First-principles data

| crystal | symmetry | case | theory | remark | result | observed |
|---|---|---|---|---|---|---|
| Zn$_2$MnLa | P4/mmm | - | PBEsol | - | density of states within about 0.2 eV of the Fermi energy 0.781 states/eV per atom; ⟨v$_F$⟩ 3.628 10⁵ m/s; spin polarization near E$_F$ -16.04 %; maximum spin magnetic moment on a single atom 3.357 μ_B | - |
| CoNi3 | R-3m | - | r²SCAN | - | density of states within about 0.2 eV of the Fermi energy 1.052 states/eV per atom; ⟨v$_F$⟩ 3.472 10⁵ m/s; spin polarization near E$_F$ -73.85 %; maximum spin magnetic moment on a single atom 1.895 μ_B | CoNi3 (alloy, Fm-3m): ordered moment 1.9 μB (for Co, neutron diffuse scattering) |
| Au$_2$LaSi$_2$ | I4/mmm | (001) biaxial strain, ε = -0.5% | r²SCAN | - | density of states within about 0.2 eV of the Fermi energy 0.257 states/eV per atom; energy difference ΔE with respect to the unstrained lattice 0.470 meV atom⁻¹; mean in-plane stress σ$_∥$ (positive = tensile) -0.844 GPa | - |
| Ti$_2$P$_4$S | P$\bar{6}$m2 | - | PBEsol | - | density of states within about 0.2 eV of the Fermi energy 0.680 states/eV per atom | - |
| Si$_3$CGe$_2$ | P3m1 | - | LAK | - | density of states within about 0.2 eV of the Fermi energy 0.052 states/eV per atom | - |
| W3Mo2 | C2/m | +1.6% biaxial strain in the (001) plane | vdW-DF-cx | - | density of states within about 0.2 eV of the Fermi energy 0.543 states/eV per atom | - |
| TaN | P6$_3$/mmc | - | PBE+rVV10L | - | density of states within about 0.2 eV of the Fermi energy 0.257 states/eV per atom | - |
| Cd4Sn3Pb | I-42m | on the lattice of In4Sn3Pb | RPBE | - | density of states within about 0.2 eV of the Fermi energy 0.640 states/eV per atom | - |
| Pd2Ni5 | C2/m | no spin | r²SCAN | - | density of states within about 0.2 eV of the Fermi energy 2.713 states/eV per atom | - |
| D022 Al$_3$Ta | - | - | rSCAN | - | density of states within about 0.2 eV of the Fermi energy 0.126 states/eV per atom | - |
| VMoS$_4$ | P$\bar{6}$m2 | external pressure of 1 GPa | rev-vdW-DF2 | - | density of states within about 0.2 eV of the Fermi energy 0.359 states/eV per atom; spin polarization near E$_F$ -34.17 %; maximum spin magnetic moment on a single atom 0.631 μ_B | - |
| orthorhombic Ti$_{3}$MoIrCu$_{5}$ intermetallic | Amm2, No. 38 | external pressure of 8 GPa | vdW-DF-C09 | - | density of states within about 0.2 eV of the Fermi energy 0.700 states/eV per atom | - |
| Zn$_4$W$_3$Nb$_3$ | Amm2 | -3.6% (010) biaxial strain, out-of-plane dimension fixed | PBE | - | density of states within about 0.2 eV of the Fermi energy 0.393 states/eV per atom; energy difference ΔE with respect to the unstrained lattice 66.14 meV atom⁻¹; mean in-plane stress σ$_∥$ (positive = tensile) -19.93 GPa | - |
| rock-salt CdSe | - | - | PBEsol | doubtful | density of states within about 0.2 eV of the Fermi energy 0.197 states/eV per atom | - |
| monoclinic Cr$_3$Se$_4$ | - | - | LDA | - | density of states within about 0.2 eV of the Fermi energy 0.329 states/eV per atom; spin polarization near E$_F$ 85.41 %; maximum spin magnetic moment on a single atom 3.724 μ_B | ordered moment 3 μB (for Cr, 4.2 K, Cr II site) |
| MoNbS$_2$Se$_2$ | P3m1 | (0001) biaxial strain, ε = -3.6% | PBE+D3(BJ) | - | density of states within about 0.2 eV of the Fermi energy 0.480 states/eV per atom; energy difference ΔE with respect to the unstrained lattice 38.26 meV atom⁻¹; mean in-plane stress σ$_∥$ (positive = tensile) -9.219 GPa | - |